First-principles data

compound; space group; functional; result; measured
intermetallic RhPt5Cu2; Pbam, No. 55; r2SCAN; "width of hyperbolic range 0.00 eV; mean interband ε2 from 800 to 2500 nm 72"; -
C7H3CdNO4; P21/c, No. 14; r2SCAN+rVV10 shifted to the HSE06 gap; "onset of direct absorption at 1 per μm 4.54 eV; theoretical onset above band gap 0.08 eV; onset of direct absorption at 10 per μm 4.63 eV; direct absorption at 589 nm 0.00 per μm; efficiency of an ideal solar cell 0.5 μm thick by direct absorption 0.0 %"; -
BaSi3; P63/mmc; r2SCAN; "mean Bader charge (Ba) 1.25 e; mean Bader charge (Si) -0.42 e"; -
GaGe2Si; I-42d; r2SCAN; "states at the Fermi level per eV per atom of its element (Ga 4s) 0.014; states at the Fermi level per eV per atom of its element (Ga 4p) 0.51; states at the Fermi level per eV per atom of its element (Ge 4s) 0.015; states at the Fermi level per eV per atom of its element (Ge 4p) 0.59; states at the Fermi level per eV per atom of its element (Si 3p) 0.24"; -
Sr4Fe3WO12 (strontium iron tungsten oxide); P4/mmm, No. 123; r2SCAN+U; "log moment slope with log volume 0.09; hydrostatic bulk modulus 166 GPa"; -
Na2PdCl4 (sodium palladium chloride); P4/ncc, No. 130; r2SCAN; "electron density of states mass 1.8 m_e; effective density of conduction states at 300 K 5.9e+19 per cm³; distance to the next conduction band 0.05 eV; hole mass 2.4 m_e; hole density of states mass 11 m_e; effective density of valence states at 300 K 8.7e+20 per cm³"; -
Ca2SiO4; P21/m; r2SCAN; bulk modulus 108 GPa; Ca2SiO4 (P21/c): bulk modulus 103 GPa (powder)
BiF3 (bismuth fluoride); Pnma, No. 62; r2SCAN; "theoretical least direct gap slope with log volume -5.72 eV; hydrostatic bulk modulus 40.4 GPa"; -
Na5BiO5 (sodium bismuth oxide); C2/m, No. 12; r2SCAN; "electron density of states mass 0.43 m_e; effective density of conduction states at 300 K 7e+18 per cm³; distance to the next conduction band 2.79 eV; hole mass 6.4 m_e; hole density of states mass 17 m_e; effective density of valence states at 300 K 1.7e+21 per cm³"; -
NaLaBe2H8 (sodium lanthanum beryllium hydride); P-3, No. 147; r2SCAN; formation energy -0.36 eV/atom; -
Ba4AgBi8; Pmm2; r2SCAN+rVV10; "electrons per atom (filled shells, Bi 6p) 3.8; band centre from the Fermi level (filled shells, Bi 6p) -2.21 eV"; -
AuV2O6 (gold vanadium oxide); P-1, No. 2; r2SCAN+U; "electron mass (at 2° from b) 1.3 m_e; electron mass (at 7° from [10−1]) 5.1 m_e; electron mass (at 31° from [101]) 20 m_e"; -